- Pb3SeTe2 in Immm, tellurium-site chlorine, 25% Cl substitution: r2SCAN meta-GGA lattice constant a 4.541 Å, lattice constant b 6.392 Å, lattice constant c 13.47 Å, mean distance from the doped site to its 6 nearest neighbours 3.243 Å, change in volume per atom -1.640 %
- SmSeO3Cl in Pnma: DFT (PBEsol) lattice constant a 7.210 Å, lattice constant b 7.103 Å, lattice constant c 8.940 Å; vs experiment: a = 7.3, b = 7.079, c = 8.956 Å (on the paper's own axes)
- YAuBi2 in C2/m: DFT (PBEsol) lattice constant a 6.533 Å, lattice constant b 6.538 Å, lattice constant c 10.05 Å
- M-type LuTaO4, tantalum-site tellurium, on 1 of 4 sublattice sites: HSE06 hybrid DFT lattice constant a 6.934 Å, lattice constant b 10.88 Å, lattice constant c 5.055 Å, mean distance from the doped site to its 4 nearest neighbours 1.950 Å, change in volume per atom 1.359 %
- Ga4Al3P7 in I-4m2, phosphorus-site oxygen (site 3 of 4), 14.3% O substitution: r2SCAN meta-GGA lattice constant a 3.809 Å, lattice constant c 36.74 Å, mean distance from the doped site to its 4 nearest neighbours 2.089 Å, change in volume per atom -6.662 %
- ordered Sc0.5Al0.5N in Pmm2: r2SCAN meta-GGA lattice constant a 3.013 Å, lattice constant b 4.374 Å, lattice constant c 9.057 Å
- Nb: r2SCAN meta-GGA lattice constant a 3.302 Å; vs experiment: a = 3.3 Å (293 K, X-ray diffraction)
- Zr4NiC3 in P63/mmc, P substituting for C (site 1 of 2), 1 in 18: r2SCAN meta-GGA lattice constant a 3.365 Å, lattice constant c 23.53 Å, mean distance from the doped site to its 6 nearest neighbours 2.490 Å, change in volume per atom 1.595 %
- L10 VIr, vanadium-site nickel, on 1 of 16 sublattice sites: r2SCAN meta-GGA lattice constant a 2.735 Å, lattice constant c 3.631 Å, mean distance from the doped site to its 12 nearest neighbours 2.644 Å, change in volume per atom -0.475 %
- MgCd3Zn2O6 in Pm, magnesium-site antimony, on 1 of 4 sublattice sites: r2SCAN meta-GGA lattice constant a 5.935 Å, lattice constant b 3.397 Å, lattice constant c 8.407 Å, mean distance from the doped site to its 4 nearest neighbours 2.126 Å, change in volume per atom 1.545 %
- Cs2MnCl4 in C2/m: r2SCAN meta-GGA lattice constant a 7.250 Å, lattice constant b 7.252 Å, lattice constant c 9.209 Å
- Mg2ScCu in C2/m: r2SCAN meta-GGA lattice constant a 6.340 Å, lattice constant b 6.340 Å, lattice constant c 8.393 Å